crystal  symmetry  system  method  remark  result  experiment
NaCl-type scandium phosphide  -  at 16 GPa  GGA-PBE  -  volume per atom 16.5 A^3/atom  ScP (Fm-3m) at ambient pressure: volume = 18.74 Å³/atom (diffraction)
Mn3OF5  P-1  +3% biaxial strain in the (001) plane  GGA-PBEsol  not the ground state  longest center-to-vertex distance in the O coordination polyhedron 1.963 Å; ε⊥ (normal to the (001) plane) -2.712 %  -
monoclinic lithium chromium oxide  C2/m  -  HSE  -  computed energy gap 4.68 eV  -
anatase-type tin dioxide  -  -4.5% biaxial strain in the (100) plane  GGA-PBEsol  -  electron effective mass m* 0.25 m_e  unstrained SnO2 (P42/mnm): electron mass = 0.3 m_e (density-of-states)
monoclinic PdNiGe₂  P2₁/m  -1.5% uniaxial strain along [010]  LAK  -  density of states within about 0.2 eV of the Fermi energy 0.326 states/eV per atom  -
diamond cubic silicon  Fd3̄m  -  GGA-PBE  -  Voigt-Reuss-Hill Poisson ratio ν_VRH 0.215; calculated Vickers hardness (empirical relation) 9.464 GPa; isotropic aggregate VP 8.695 km/s; transverse wave speed cT in a polycrystalline solid 5.242 km/s; Debye temperature derived from elastic moduli 631.1 K  Poisson's ratio = 0.27 (298 K), Knoop hardness = 1150 kgf/mm² (cubic, 298 K), longitudinal speed of sound = 9.04 km/s, transverse speed of sound = 5.34 km/s, Debye temperature = 640 K (bulk value)
trigonal ZrPt₂Se₆  P3̄m1  -  GFN1-xTB (tight binding)  doubtful: it relaxed to a cell whose proportions differ from the given one's by over 8%  volume per atom 20.3 A^3/atom  -
InGaSe2  P63mc  -  r2SCAN+rVV10  -  electron effective mass m* 0.11 m_e  -
orthorhombic GeHfO₄  Cmmm  -2.4% uniaxial strain along [001]  SevenNet-l3i5 (machine-learned potential)  -  min. optical phonon freq. at Γ (imag. as negative) 139.6 1/cm  -
hexagonal InCuSn₂  P6̄m2  -  TPSS  -  density of states within about 0.2 eV of the Fermi energy 0.470 states/eV per atom  -
orthorhombic SiHfSe₄  Cmmm  -  GGA-PBEsol  -  density of states within about 0.2 eV of the Fermi energy 0.179 states/eV per atom  -
rhombohedral ScGaZnO₄  R3m  on the lattice of InGaZnO4  r²SCAN  -  computed minimum direct band gap 2.754 eV  -
Sc3InN4  Pm-3m  at 10 GPa  MACE-MPA-0 (machine-learned potential)  without LO-TO splitting  highest-frequency Γ mode without LO–TO splitting 530 1/cm  -
trigonal GeSiO₄  P321  +2% uniaxial strain along [0001]  PET-MAD-S 1.6+D3(BJ) (machine-learned potential)  -  E_strained − E_unstrained 3.809 meV per atom; uniaxial stress (tension positive) 3.749 GPa  -
Sn₂CO₂  -  2D slab  GGA-PBE  -  E_vac − E_VBM 7.14 eV  -
Bi3In2GaSe6Te3  -  sheet  GGA-PBEsol  doubtful  conduction band minimum below the vacuum level 4.32 eV  -
TaMoS4  Pm  +2.4% biaxial strain in the (001) plane, other dimensions held  DFT-LDA  -  computed energy gap 0.00 eV  -
α-cesium chloride  Pm3̄m  +0.5% biaxial strain in the (001) plane  PET-OMat-S (machine-learned potential)  without LO-TO splitting  highest-frequency Γ mode without LO–TO splitting 72 1/cm  CsCl (Pm-3m): highest zone-centre phonon = 101 cm⁻¹ (film, far-infrared transmission)
monoclinic Al₃Ga₃P₂As₄  Cm  -  GGA-PBEsol  -  electron effective mass m* 0.09 m_e  -
trigonal InGaSSe  P3m1  -  DFT-LDA  -  electron effective mass m* 0.09 m_e  -
orthorhombic Cr₄Zr₂Si₅  Ibam  -  GGA-PBE  -  ΔEf -0.55 eV per atom  -
HfWO5  Pmn21  -1% uniaxial strain along [100]  GGA-PBEsol  -  longest center-to-vertex distance in the W coordination polyhedron 2.125 Å; mean transverse normal strain 0.281 %  -
monoclinic NbWTi₂O₈  Pm  -1% biaxial strain in the (001) plane  r²SCAN  -  volume per atom 10.9 A^3/atom  -
cubic Li₂PbIn  Fm3̄m  -  r²SCAN  -  ΔEf -0.34 eV per atom  -